DFT results

Task: estimate the DFT-PBEsol result for the (11-20) surface of InGaBP3 in P3m1 (3.7 Å film).
Answer: surface energy per unit area 0.37 J m⁻²

Task: estimate the DFT-PBE result for Ni4P2SbAsS4 in P1, no. 1.
Answer: density 5.550 g/cm3, nearest-neighbor distance averaged over all atoms 2.269 Å, a-axis length 5.703 Å, lattice constant b 5.704 Å, length of lattice vector c 5.717 Å and mean bond length at the As site for 4-fold coordination 2.395 Å

Task: estimate the PBE+D3(BJ) result for SnMoS4 in Pmmn, no. 59.
Answer: ΔEf -0.45 eV atom⁻¹

Task: estimate the PBE+D3(BJ) result for W3VS8 in P-6m2, no. 187.
Answer: average DOS within approximately ±0.4 eV of the Fermi level 0.157 states/eV per atom, spin polarization near EF -22.56 % and largest single-site spin moment (m_max) 0.728 μ_B

Task: estimate the PBE0@PBE result for the (0 1 0) face of Al3GaP4 in Cm, no. 8 (5.8 Å slab).
Answer: electron affinity χ 3.97 eV

Q: What does WC give for the (11-20) face of In2GaAs2Sb in P3m1, no. 156 (8.6 Å slab)?
A: The computed minimum direct band gap is 0.956 eV.

Q: What does LAK give for InGa5AsSb5 in Cm, no. 8?
A: The electron effective mass m* is 0.03 m₀.

Q: What does DFT (r2SCAN) give for the (10-10) face of MnBi in P6_3/mmc, no. 194 (14.6 Å slab)?
A: The work function φ is 4.34 eV.

Q: What does DFT (LDA) give for the (11-20) face of V2CO in R-3m, no. 166 (7.3 Å slab)?
A: The average DOS within approximately ±0.2 eV of the Fermi level is 0.838 states/eV per atom.

Q: What does MACE-MPA-0 (machine-learned potential) give for PdIr3Si8 in Cmmm?
A: The atomic volume is 15.8 Å³ per atom.

Task: estimate the MACE-MPA-0 (machine-learned potential) result for the (0 1 0) face of Ga3AlAs3Sb in Cm, no. 8 (8.2 Å slab).
Answer: surface energy per unit area 0.52 J m⁻²

Q: What does DFT (LDA) give for the (0 1 0) face of ZrTa2C3 in Immm, no. 71 (9.1 Å slab)?
A: The average DOS within approximately ±0.2 eV of the Fermi level is 0.207 states/eV per atom.

Task: estimate the DFT-PBE result for the (001) surface of rock-salt ScN in Fm-3m (15.8 Å film).
Answer: average DOS within approximately ±0.2 eV of the Fermi level 0.015 states/eV per atom

Task: estimate the DFT-PBE result for Cs2PtC2 in P-3m1, no. 164.
Answer: mean high-frequency relative permittivity 6.847

Q: What does PBE+D3(BJ) give for GeSi3O8 in C2/m, no. 12?
A: The computed band gap Eg is 3.54 eV.

Q: What does HSE06@PBE give for a (110)-oriented film of NaLaO2 (thickness ≈ 8 Å)?
A: The computed minimum direct band gap is 3.016 eV.

Q: What does MACE-MPA-0 (machine-learned potential) give for FePt2Ni in P4/mmm, no. 123?
A: The ΔEf is -0.18 eV atom⁻¹.

Task: estimate the DFT (r2SCAN) result for a neutral Sc vacancy in YSc3B8 in P6/mmm (24-atom cell).
Answer: average displacement of first-nearest-neighbor atoms away from the defect site 0.016 Å and maximum host-atom displacement Δr_max 0.044 Å

Q: What does PET-OMAD-S (machine-learned potential) give for a sheet of WMoSe4?
A: The ΔEf is -0.53 eV atom⁻¹.

Q: What does DFT (r2SCAN) give for a neutral vacancy on the Zn sublattice (V_{Zn}) in TiZnTe4 in P2/m, no. 10 (24-atom simulation cell)?
A: The average DOS within approximately ±0.4 eV of the Fermi level is 0.467 states/eV per atom.

Task: estimate the DFT-PBE result for B2 RuAl in Pm-3m.
Answer: atomic volume 13.5 Å³ per atom
Measurements on it find a volume of 13.39 Å³/atom (diffraction).

Q: What does DFT-PBE give for a neutral vacancy on the K sublattice (V_{K}) (5-fold site) in K4PtNiH4 in P4/mmm, no. 123 (30-atom simulation cell)?
A: The total spin moment per cell is 1 μ_B and the largest single-site spin moment (m_max) is 0.410 μ_B.

Q: What does r2SCAN+rVV10 give for a (111)-oriented film of AuBi2 (approximately 8 Å thick, with Sb on the outermost Bi sites)?
A: The average DOS within approximately ±0.2 eV of the Fermi level is 0.501 states/eV per atom.

Q: What does DFT-PBEsol give for a neutral N vacancy in HfMoN2 in P-6m2 (36-atom cell)?
A: The average DOS within approximately ±0.4 eV of the Fermi level is 0.469 states/eV per atom.

Task: estimate the hybrid DFT (HSE06) result for a Sn atom occupying a Ti lattice site (Sn_{Ti}) in TiO2 in Pnma, no. 62 (1-in-8 replacement).
Answer: computed widest DOS gap near the Fermi level EF 4.418 eV and computed electronic gap between occupied and empty levels 4.418 eV
In the lab, undoped TiO2 (anatase, I41/amd) shows a band gap of 3.2 eV (bulk value).

Q: What does DFT-PBEsol give for the (1 0 0) face of Ta5NbC6 in C2/m, no. 12 (9.4 Å slab)?
A: The nearest-neighbor distance averaged over all atoms is 2.159 Å, the extent of the slab's atomic coordinates along the surface normal is 7.904 Å and the shortest nearest-neighbor distance is 2.089 Å.

Task: estimate the DFT-PBE result for zinc-blende BP in F-43m, no. 216.
Answer: a-axis length 4.547 Å, density 2.952 g/cm3, nearest-neighbor distance averaged over all atoms 1.969 Å and mean bond length at the P site for 4-fold coordination 1.969 Å
When it is measured, a = 4.538 Å (zincblende, 298 K) and the density is 2.97 g/cm³ (cubic, theoretical density).

Q: What does DFT-PBE give for thiospinel CuTi2S4 in Fd-3m?
A: The computed band gap Eg is 0.00 eV.
In experiments on it, the band gap is 0 eV (spinel, metallic, no gap).

Task: estimate the DFT-PBEsol result for a neutral As antisite on the Nb site (As_{Nb}) (site 2 of 2) in NbMoAs2 in P-3m1, no. 164 (32-atom simulation cell).
Answer: average displacement of first-nearest-neighbor atoms away from the defect site 0.034 Å and maximum host-atom displacement Δr_max 0.238 Å

Task: estimate the DFT-PBE result for ZrTiS4 in P2_1/m, no. 11.
Answer: atomic volume 19.2 Å³ per atom

Q: What does DFT (r2SCAN) give for NbMo2 in P-3m1, no. 164?
A: The a-axis length is 4.503 Å and the length of lattice vector c is 2.790 Å.

Task: estimate the DFT-PBE result for a neutral Sn self-interstitial (Sn_{i}) in SnSi3 in Pmma, no. 51 (32-atom simulation cell, Si-rich chemical potentials).
Answer: E_form 1.52 eV